Computed values

triclinic calcium chromium nitride Ca2CrN3 in P-1 by r²SCAN => cell volume per atom 14 Å³ per atom [experiment: volume = 13.78 Å³/atom (173 K, diffraction)]
rhombohedral CaLaPTe in R3m by r²SCAN => conduction-band effective mass 0.40 m_0